H₄MnAs₃NS₆ [R3, #146] by r²SCAN0 => calculated Eg 3.92 eV; vs observed: band gap 2.08 eV (optical absorption edge)
Pd₆AlTe [P4/mmm, #123], same cell size and shape as ScPd₆Te by DFT-HSE06 => calculated Eg 0.00 eV
Ag₄Ni₃Rh [R3m, #160] by N12 (remark: doubtful: it includes the strain energy of another functional's geometry) => formation energy 0.22 eV per atom
A15 trichromium silicide, +3% biaxial (001) strain at constant perpendicular cell length by DFT-PBEsol => electronic density of states near the Fermi level (within about 0.2 eV) 0.746 states/eV per atom, elastic strain energy 35.84 meV atom⁻¹, average in-plane stress (σxx + σyy)/2 (tensile > 0) 16.79 GPa
Y2Sn3Si2 [C2/m] by PET-OMat-S (machine-learned potential) => formation energy -0.40 eV per atom
V3Mo2Cr4 [P-3m1] by PET-OMat-S (machine-learned potential) => bulk modulus 224 GPa
Cd₃MgTeSe₃ [Cm, #8] by PBE0 => calculated Eg 2.33 eV
Zn₂Mg₂STe₃ [R3m, #160] by DFT-PBEsol => reciprocal of the direction-averaged inverse hole effective mass 0.285 m0
RuIr₅Ta₂Ge₄ [I4/mmm, #139], (001)-plane biaxial strain: +0.8% by DFT-r2SCAN => volume per atom 14.8 Å3/atom
AlZn₂NO₂ [Cmc2₁, #36] by DFT-HSE06 => volume per atom 11.4 Å3/atom
Mn2O3 [Ia-3] by PBEsol+SOC => largest atomic spin magnetic moment 3.756 μB, largest orbital moment magnitude on any atom 0.016 μB; vs observed: Mn2O3 (Pbca): ordered moment 4.2 μB (for Mn, 2 K, neutron powder diffraction)
AgPdF₄ [C2/m, #12] by DFT-r2SCAN => lowest zone-center optical phonon frequency (negative if imaginary) 24.90 1/cm
Hf4GaO8 [F-43m] by DFT (LDA) => electronic density of states near the Fermi level (within about 0.4 eV) 0.228 states/eV per atom
GaBiTa2O8 [Cm] by HSE06+BSE => binding energy of the lowest Q = 0 exciton 0.481 eV, refractive index at λ = 589 nm from the Bethe–Salpeter equation 2.386
GaAlCo₆ [P4/mmm, #123], (110)-plane biaxial strain: +0.75% by CHGNet 0.3.0 (machine-learned potential) (remark: doubtful: it relaxed to a cell whose proportions differ from the given one's by over 8%) => elastic strain energy 1.004 meV atom⁻¹, average in-plane stress (σxx + σyy)/2 (tensile > 0) 1.884 GPa
Mn₂Cl₂BrI [Cm, #8], up-up-down spin configuration by r²SCAN+rVV10 => largest atomic spin magnetic moment 4.527 μB, energy relative to the ferromagnetically initialized state -1.615 meV per Mn atom
ZrCuP₂ [P4/nmm, #129], at a pressure of 1.5 GPa by DFT-HSE06 => volume per atom 14.8 Å3/atom
Be₄RbAs₃ [P4/mmm, #123] by PET-OMAD-S (machine-learned potential) (remark: without LO-TO splitting) => ω_max(Γ) 543 1/cm
InZn₂La₄ [R3̄m, #166] by DFT-PBEsol => lowest zone-center optical phonon frequency (negative if imaginary) 29.20 1/cm
Pd₅Mn [Cmmm, #65] by DFT-PBEsol => electronic density of states near the Fermi level (within about 0.2 eV) 1.152 states/eV per atom, spin polarization near the Fermi level 12.72 %, largest atomic spin magnetic moment 3.820 μB, local orbital moment on the most magnetic species 0.010 μB
MnSbS₂Br [C2/m, #12], (001)-plane biaxial strain: -1% by MACE-MPA-0 (machine-learned potential) => elastic strain energy 1.031 meV atom⁻¹, average in-plane stress (σxx + σyy)/2 (tensile > 0) -0.688 GPa
HgMoO4 [C2/c] by DFT-PBEsol => reciprocal of the direction-averaged inverse hole effective mass 1.324 m0
SnTe [F-43m] by SevenNet-l3i5 (machine-learned potential) => energy per atom referenced to the NiAs-type structure 199.6 meV atom⁻¹
Ba5Bi4 [Cmce] by DFT-PBEsol => volume per atom 41.4 Å3/atom